vdW-DF3-opt2 predicts that BaScSiF [P4/nmm] has an elastic constant C33 of 49.74 GPa, an elastic constant C44 of 23.97 GPa, a Poisson's ratio (Hill average) of 0.272, a longitudinal speed of sound in a polycrystal of 4.457 km/s, a transverse speed of sound in a polycrystal of 2.496 km/s and an elastic Debye temperature of 284.2 K.
HSE06+BSE predicts that cristobalite-type PNO [I2₁2₁2₁] has a binding energy of the lowest direct exciton of 1.160 eV, an energy of the lowest bright exciton of 6.021 eV and a refractive index at 589 nm with excitons of 1.813.
SOGGA11 gives SnCd₃Se₄ [I4/mmm] (-2% (001) biaxial strain) a density of states within about 0.2 eV of the Fermi level of 0.159 states/eV per atom, an energy relative to the unstrained cell of 11.14 meV/atom and a mean in-plane stress, positive in tension of -3.519 GPa.
GGA-PBEsol predicts that Ca₃Y₂MoO₉ [P3̄m1] (remark: doubtful) has an electron effective mass of 0.83 m_e.
B3LYP predicts that C₁₂H₆S₆ [C2/c] (in the unit cell of C₁₂H₆Se₆) has a computed smallest direct gap of 2.264 eV.
HSE gives YGaB2O6 [R-3] an electron effective mass of 0.64 m_e.
r2SCAN+rVV10 predicts that TiSnPtTe6 [Cm] (-3.6% biaxial strain in the (010) plane) has a density of states within about 0.2 eV of the Fermi level of 0.191 states/eV per atom and a mean in-plane stress, positive in tension of -2.460 GPa.
SCAN+rVV10 gives In2ZnSiO4 [C2/m] (+3% biaxial strain in the (001) plane) a density of states within about 0.2 eV of the Fermi level of 0.031 states/eV per atom.
PBEsol+DMFT gives GeCu₂O₄ [C2/c] a largest lasting moment of a d shell in the paramagnet of 0.858 μB and a largest instantaneous moment of a d shell of 0.940 μB.
HSE gives Nb3VAs4Te4 [C2] (at 2 GPa) a computed band gap of 0.00 eV.
PET-OMat-S (machine-learned potential) gives Hf₃Mn₅Zn₂ [Amm2] (remark: without LO-TO splitting) a highest zone-center phonon of 246 cm-1.
GGA-PBEsol predicts that AlMn [P4/mmm] (-1.2% (001) biaxial strain) (remark: not the ground state) has a volume of 12.3 Å³/atom.
GGA-PBEsol predicts that Pb₃SnO [Pm3̄m] has a volume of 25.0 Å³/atom.
PET-MAD-S 1.6 (machine-learned potential) predicts that Al₆N₃As₂Bi [Cm] has a shear modulus (Hill average) of 37.89 GPa, a Young's modulus (Hill average) of 98.88 GPa, a Poisson's ratio (Hill average) of 0.305, a longitudinal speed of sound in a polycrystal of 5.472 km/s, a transverse speed of sound in a polycrystal of 2.900 km/s and an elastic Debye temperature of 373.2 K.
r²SCAN gives Hf₄GaO₈ [F4̄3m] (-1.5% (001) biaxial strain) a density of 7.843 g/cm³, a mean distance to the nearest neighbour of 2.131 Å, a shortest distance from O to its first shell of neighbours of 2.106 Å, a longest distance from O to its first shell of neighbours of 2.329 Å and a strain normal to the (001) plane of 2.050 %.
rev-vdW-DF2 gives HfPtS₄ [P1] (at p = 3 GPa) (remark: doubtful) an electron effective mass of 0.65 m_e.
TASK predicts that In₂Cu₃SnSb₃ [Cm] (+3% axial strain in the [010] direction) has a computed band gap of 0.00 eV.
GGA-PBEsol predicts that FePdNi₃ [Cmcm] has a magnetic moment of 1.03 μB/atom.
r²SCAN predicts that Zr2TiCo3Cu6 [Fmmm] (+0.8% biaxial strain in the (001) plane) has a density of states within about 0.4 eV of the Fermi level of 0.369 states/eV per atom, an energy relative to the unstrained cell of 1.059 meV/atom and a mean in-plane stress, positive in tension of 1.673 GPa.
r2SCAN+D3(BJ) gives C20H14N4 [P-1] (at 6 GPa) a hole mass (harmonic mean over directions) of 1.282 m_e.
r2SCAN+D3(BJ) gives CB₄Cl₆O [R3m] a volume of 21.3 Å³/atom. Measurements on it find a volume of 22.69 Å³/atom (292 K, diffraction).
GGA-PBEsol gives TiFe₂In [P4/mmm] (ferromagnetic alignment) a volume of 13.5 Å³/atom.
PET-OMAD-S (machine-learned potential) gives La4Al3 [R-3] an elastic constant C44 of 7.55 GPa, a Poisson's ratio (Hill average) of 0.358, a longitudinal speed of sound in a polycrystal of 3.500 km/s, a transverse speed of sound in a polycrystal of 1.645 km/s and an elastic Debye temperature of 184.5 K.
r2SCAN+rVV10 predicts that C₃H₂₀N₄Se₁₀ [Fmm2] has a formation energy of -0.06 eV/atom.